DFT results

| compound | space group | system | functional | remark | volume [Å³ per atom] | experiment |
|---|---|---|---|---|---|---|
| FeNi7 | Cmmm | +1.2% uniaxial strain along [001] | PET-OMat-S (machine-learned potential) | - | 10.9 | - |
| Ge2Y2O5 | P-3m1 | - | DFT (LDA) | - | 13.9 | - |
| Pb2MoO5 | C2/m | - | DFT (LDA) | - | 15.9 | volume = 16.98 Å³/atom (diffraction) |
| Cd3In2SnO8 | Cm | under biaxial strain of -0.8% in the (010) plane | DFT (PBEsol) | - | 14.2 | - |
| Er2FeB2 | P42/mnm | - | DFT (PBE) | - | 15.8 | - |
| YN | P-6m2 | - | DFT (PBEsol) | - | 14.4 | YN (Fm-3m): volume = 14.50 Å³/atom (diffraction) |
| SiC | P63/mmc | - | DFT (PBEsol) | - | 8.4 | SiC (R3m): volume = 10.36 Å³/atom (diffraction) |
| Mg2CdHgTe4 | Cm | under biaxial strain of +1.5% in the (001) plane | RPBE | - | 37.6 | - |
| B4N3As | Pmm2 | - | GFN1-xTB (tight binding) | doubtful: it relaxed to a cell whose proportions differ from the given one's by over 8% | 10.3 | - |
| Ti4CN3 | Pm-3m | at 5 GPa | PET-MAD-S 1.6 (machine-learned potential) | - | 9.5 | - |
| AlPS4 | I-4 | - | TPSS | - | 23.3 | AlPS4 (P222): volume = 23.99 Å³/atom (diffraction) |
| CsScMo2O8 | P-3m1 | +0.5% uniaxial deformation along [1-100] | DFT (r2SCAN) | - | 19.9 | - |
| Ba2ZrTiO6 | Pmm2 | at 4 GPa | rigid-ion Morse (force field) | doubtful | 13.5 | - |
| NbVO4 | Cmmm | - | CHGNet 0.3.0 (machine-learned potential) | not the ground state | 11.6 | - |
| GeO2 | C2 | - | DFT (LDA) | - | 18.3 | GeO2 (P42/mnm): volume = 9.21 Å³/atom (diffraction) |
| ordered W0.25Mo0.75S2 | Cm | +1.5% uniaxial deformation along [001] | r2SCAN+D3(BJ)-ATM | - | 18.3 | - |
| Li2FeCo3O8 | R3m | - | DFT (PBE) | - | 9.4 | - |
| W | - | - | PW91 | - | 16.1 | volume = 15.85 Å³/atom (diffraction) |
| ordered Ge0.9Si0.1 | R3m | under biaxial strain of +1.2% in the (0001) plane | DFT (LDA) | - | 22.4 | - |
| Pt3Ag | Pm-3m | - | DFT (r2SCAN) | - | 15.7 | volume = 14.83 Å³/atom (diffraction) |
| ZnO | P42/mnm | - | SevenNet-l3i5+D3(BJ) (machine-learned potential) | - | 12.7 | ZnO (P63mc): volume = 11.80 Å³/atom (diffraction) |
| BaFe2ZrO6 | P4/mmm | - | MACE-MPA-0 (machine-learned potential) | - | 12.1 | - |
| RuNiSi4 | R-3m | - | DFT (r2SCAN) | - | 13.9 | - |
| hexagonal CdSe | - | under biaxial strain of -2.4% in the (0001) plane | PET-OMAD-S (machine-learned potential) | - | 27.4 | unstrained CdSe (P63mc): volume = 28.05 Å³/atom (diffraction) |